Computed values

Formula & Space group & Case & Functional & Result & measured \\
\hline
Ir-Rh compound IrRh$_4$ & I4/m, No. 87 & - & DFT-r2SCAN & a-axis lattice constant 6.022 Å; lattice parameter c 3.806 Å; ρ$_{calc}$ 14.53 g/cm^3; mean nearest-neighbour distance 2.681 Å & - \\
CKNO & R3m, No. 160 & - & DFT-r2SCAN & a-axis lattice constant 4.150 Å; lattice parameter c 15.94 Å; ρ$_{calc}$ 1.700 g/cm^3; mean nearest-neighbour distance 1.595 Å & - \\
rubidium cobalt oxide (RbCo$_2$O$_3$) & R$\bar{3}$m, No. 166 & - & PBE+U & a-axis lattice constant 5.758 Å; lattice parameter c 19.44 Å & - \\
tin bromide (SnBr$_2$) & Pnma, No. 62 & - & r2SCAN+rVV10 & a-axis lattice constant 8.567 Å; unit-cell parameter b 4.188 Å; lattice parameter c 10.45 Å; ρ$_{calc}$ 4.936 g/cm^3; mean nearest-neighbour distance 2.813 Å & a = 8.394, b = 4.237, c = 10.525 Å (X-ray powder diffraction, on the paper's own axes), density 4.923 g/cm³ \\
tungsten chromium platinum carbide (WCr$_2$PtC) & P4/mmm, No. 123 & (001)-plane biaxial strain: +1% & DFT-r2SCAN & a-axis lattice constant 3.983 Å; lattice parameter c 4.066 Å; ρ$_{calc}$ 12.74 g/cm^3; mean nearest-neighbour distance 2.165 Å; shortest C–X distance (X in the first shell) 1.991 Å; first-shell C bond distance (max.) 2.033 Å & - \\
Ca-Ru-Co-Sn compound Ca$_2$RuCoSn$_4$ & Amm2, No. 38 & - & DFT-r2SCAN & a-axis lattice constant 7.424 Å; unit-cell parameter b 4.270 Å; lattice parameter c 10.95 Å; ρ$_{calc}$ 6.839 g/cm^3; mean nearest-neighbour distance 2.755 Å; shortest Ru–X distance (X in the first shell) 2.723 Å & - \\
HLiSeZn & R$\bar{3}$m, No. 166 & - & DFT-HSE06 & a-axis lattice constant 3.882 Å; lattice parameter c 30.04 Å; ρ$_{calc}$ 3.871 g/cm^3; mean nearest-neighbour distance 2.070 Å & - \\
TaMoCo3Ni3 & Amm2 & - & DFT-r2SCAN & a-axis lattice constant 4.121 Å; unit-cell parameter b 5.108 Å; lattice parameter c 8.782 Å; ρ$_{calc}$ 11.31 g/cm^3; mean nearest-neighbour distance 2.472 Å & - \\
BiBr$_2$Pb$_4$Sb & P2/m, No. 10 & - & DFT-r2SCAN & a-axis lattice constant 7.907 Å; unit-cell parameter b 4.622 Å; lattice parameter c 8.010 Å; ρ$_{calc}$ 7.950 g/cm^3; mean nearest-neighbour distance 3.198 Å & - \\
Sc-Pt-Ag compound ScPt$_6$Ag & P4/mmm, No. 123 & (001)-plane biaxial strain: +1.6% & DFT-r2SCAN & a-axis lattice constant 4.028 Å; lattice parameter c 7.846 Å; ρ$_{calc}$ 17.26 g/cm^3; mean nearest-neighbour distance 2.805 Å; shortest Sc–X distance (X in the first shell) 2.799 Å; first-shell Sc bond distance (max.) 2.848 Å & - \\
silver chromium tantalum sulfide (Ag$_2$Cr$_3$TaS$_8$) & R$\bar{3}$m, No. 166 & ferromagnetic alignment & DFT-PBEsol & a-axis lattice constant 7.228 Å; lattice parameter c 17.09 Å; ρ$_{calc}$ 5.215 g/cm^3; mean nearest-neighbour distance 2.395 Å & - \\
V2Sn2S7Se & P3m1 & at 1 GPa & rVV10 & a-axis lattice constant 3.552 Å; lattice parameter c 22.82 Å; ρ$_{calc}$ 4.279 g/cm^3; mean nearest-neighbour distance 2.511 Å; mean bond length between the V site and its 6 nearest neighbours 2.468 Å & - \\